SiH4 adsorbed on Si-terminated tetragonal MoSi2(112) precovered with 12.1 O per nm², 1.24 nm² cell by rev-vdW-DF2 (remark: the surface itself rearranges; the layer has a lower arrangement that the search missed; may include a further rebuilding of the surface) => Bader net charge Q_ads 0.06 e, work function shift upon adsorption -0.63 eV, highest harmonic wavenumber of the adsorbate 2231 cm⁻¹
TaN (P-6m2), C trapped at a vacancy of N, C next to 6 Ta, including the vacancy's formation, C taken from diamond, removed N referred to the pure element by r2SCAN+rVV10 on rescaled r2SCAN geometries (remark: not checked against measurements) => E_sol (no ZPE) 1.64 eV
Hf5Sn3 intermetallic (P63/mcm, no. 193) by r2SCAN => cell parameter a 8.406 Å, c-axis length 5.707 Å [experiment: a = 8.376, c = 5.737 Å (diffraction)]
wurtzite aluminum nitride (P63mc, no. 186), Mn_i by HSE06 (remark: a lower state may be missing; this method missed its lab check on levels) => emission FWHM at 300 K for hole capture in charge state -1 0.59 eV